Q: What does r2SCAN with HSE06 band edges give for a Si_i center in spinel Mg2SiO4 (under the most favorable growth conditions for the defect) (remark: further charges may be stable)?
A: The formation energy in the +4 charge state with the Fermi level at the valence band maximum is -8.08 eV, the formation energy in the +2 charge state with the Fermi level at the valence band maximum is -1.89 eV, the formation energy in the +1 charge state with the Fermi level at the valence band maximum is 2.42 eV and the formation energy in the 0 charge state with the Fermi level at the valence band maximum is 7.52 eV.

Q: What does r2SCAN+rVV10 give for the 197Au Mössbauer spectrum of orthorhombic AuKTe in Pmma, no. 51?
A: The Au Mössbauer ΔEQ is -4.49 mm/s, the Vzz at the Au nucleus is -40.3 ×10²¹ V/m² and the gold electric field gradient (EFG) asymmetry parameter is 0.56.

Q: What does r2SCAN with HSE06 band edges give for a Mn_Cd center in monoclinic Cd3O2S in Cc, no. 9 (site 4a: 0.06 0.23 0.51)?
A: The (2+/3+) triple donor level above the valence band is 0.29 eV, the (2+/3+) triple donor level below the conduction band is 0.85 eV, the (+/2+) double donor level above the valence band is 0.55 eV, the (+/2+) double donor level below the conduction band is 0.59 eV and the (0/+) donor level below the conduction band is 0.14 eV.

Q: What does r2SCAN with HSE06 band edges give for a N_O center in orthorhombic SnCa2O4 in Pbam, no. 55 (Wyckoff site 4g, x = 0.23, y = 0.05, z = 0, growth conditions minimizing the defect's E_form)?
A: The formation energy in the +3 charge state with the Fermi level at the valence band maximum is -0.93 eV and the formation energy in the +2 charge state with the Fermi level at the valence band maximum is -0.06 eV.

Q: What does r2SCAN+rVV10 shifted to the HSE06 gap give for tetragonal AuFrBr3 in I4/mmm, no. 139?
A: The n at 589 nm is 1.62.

Q: What does r2SCAN meta-GGA give for monoclinic AuPt2RhBa8 in P2/m, no. 10?
A: The Au NQCC (absolute value) is 169 MHz and the highest-frequency Au NQR line is 85.4 MHz.

Q: What does r2SCAN + SOC give for cubic SnNiCoHf in F-43m, no. 216?
A: The magnetocrystalline anisotropy constant is -0.11 MJ/m³ and the magneto-crystalline anisotropy energy E_MCA is -0.041 meV per magnetic atom.

Q: What does r2SCAN meta-GGA give for tetragonal MoO2 in P-421m, no. 113?
A: The cell volume per atom is 11.0 Å³/atom.
In experiments on MoO2 (P21/c), the volume is 10.96 Å³/atom (diffraction).

Q: What does r2SCAN meta-GGA give for BaPd2Au in R-3m?
A: The luminous transmittance T_lum for a 10 nm thin film is 38 %.

Task: estimate the r2SCAN+rVV10 with HSE06 band edges result for Mo on V's site in alpha-V2O5 in Pmmn (in the growth that favours it most) (remark: further charges may be stable).
Answer: ΔHf (EF = E_VBM + Eg/2) -0.67 eV

Q: What does r2SCAN meta-GGA give for a V_C (q = 0) center in 19H-SiC (1a position, fractional coordinates 0, 0, 0.93, carbon-rich environment)?
A: The unrelaxed defect formation energy is 5.19 eV and the total magnetic moment change ΔM is 0.0 Bohr magnetons.

Q: What does HSE06 + SOC give for p-type carriers in triclinic C6H8O4Zn in P-1, no. 2 (remark: The holes are so heavy that they may hop rather than move in bands, which the calculation assumes)?
A: The Seebeck coefficient S at T = 300 K and doping concentration 1e+18 cm⁻³ is 662 μV/K, the Seebeck coefficient S at T = 300 K and doping concentration 1e+19 cm⁻³ is 464 μV/K, the Seebeck coefficient S at T = 300 K and doping concentration 1e+20 cm⁻³ is 268 μV/K and the Seebeck coefficient S at T = 300 K and doping concentration 1e+21 cm⁻³ is 91 μV/K.

Task: estimate the r2SCAN + SOC result for trigonal AlCo8Nb3 in P3m1, no. 156.
Answer: magnetocrystalline anisotropy constant -0.048 MJ/m³ and magneto-crystalline anisotropy energy E_MCA -0.0057 meV per magnetic atom

Task: estimate the r2SCAN with HSE06 band edges result for Hf on Ta's site in BaTaF7 in Pa-3 (in the growth that favours it most).
Answer: formation energy in the 0 charge state with the Fermi level at the valence band maximum 1.74 eV and formation energy in the -1 charge state with the Fermi level at the valence band maximum 3.57 eV

Q: What does r2SCAN + SOC give for monoclinic Pd8FeV2 in C2/m, no. 12?
A: The magnetocrystalline anisotropy constant is 0.22 MJ/m³ and the magneto-crystalline anisotropy energy E_MCA is 0.074 meV per magnetic atom.

Q: What does HSE06 hybrid DFT give for Sb22Se24.2S53.8 glass (at.%) (remark: a learned potential made the glass; the network and its density may be an artifact of the potential)?
A: The theoretical band gap Eg excluding band-tail states is 2.294 eV.

Task: estimate the HSE06 + SOC result for AgCu2VSe4 in P-42m.
Answer: intrinsic Saa(900 K) 600 μV/K and Sc (undoped, 900 K) 837 μV/K

Task: estimate the r2SCAN meta-GGA result for hexagonal Al2AuPdTi2 in P-6m2, no. 187.
Answer: Vzz at the Au nucleus 20.4 ×10²¹ V/m², gold electric field gradient (EFG) asymmetry parameter 0.00, Au NQCC (absolute value) 270 MHz and highest-frequency Au NQR line 135 MHz

Q: What does r2SCAN + SOC give for GeRuS in Pmn21 (remark: The undoped crystal's own electrons and holes change the coefficient by 10 μV/K or more up to 10¹⁸ per cm³ at 600 K and up to 10¹⁹ at 900 K, and the second set's often at heavier doping and lower temperature too. Those values, of which some even have their sign reversed, hang on the gap, and on giving electrons and holes the same relaxation time. r2SCAN usually makes a gap too narrow)?
A: The Sc (undoped, 300 K) is 322 μV/K and the Sc (undoped, 900 K) is -3 μV/K.

Task: estimate the r2SCAN meta-GGA result for ZrCrB in P4/nmm.
Answer: shear elastic modulus 82.7 GPa and universal anisotropy factor AU 4.8

Q: What does r2SCAN meta-GGA give for hexagonal Zn3Pt2NiHf3 in P-62m, no. 189?
A: The Vzz at the Pt nucleus is 30.6 ×10²¹ V/m² and the platinum electric field gradient (EFG) asymmetry parameter is 0.00.

Q: What does HSE06 + SOC give for n-type carriers in sulvanite-type VCu3Te4?
A: The Seebeck coefficient S at T = 300 K and doping concentration 1e+18 cm⁻³ is -608 μV/K, the Seebeck coefficient S at T = 300 K and doping concentration 1e+19 cm⁻³ is -410 μV/K, the Seebeck coefficient S at T = 300 K and doping concentration 1e+20 cm⁻³ is -221 μV/K and the Seebeck coefficient S at T = 300 K and doping concentration 1e+21 cm⁻³ is -91 μV/K.

Task: estimate the r2SCAN + SOC result for tetragonal CoFe3V4 in P4/mmm, no. 123.
Answer: magnetocrystalline anisotropy constant -0.024 MJ/m³ and magneto-crystalline anisotropy energy E_MCA -0.0018 meV per magnetic atom

Task: estimate the r2SCAN + SOC result for orthorhombic Ni3Co4 in Immm, no. 71.
Answer: magnetocrystalline anisotropy constant 0.070 MJ/m³, magneto-crystalline anisotropy energy E_MCA 0.0047 meV per magnetic atom, μ₀H_K 0.12 T, magnetic hardness parameter √(K/(μ₀M_s²)) 0.20 and theoretical (BH)_max 129 kJ/m³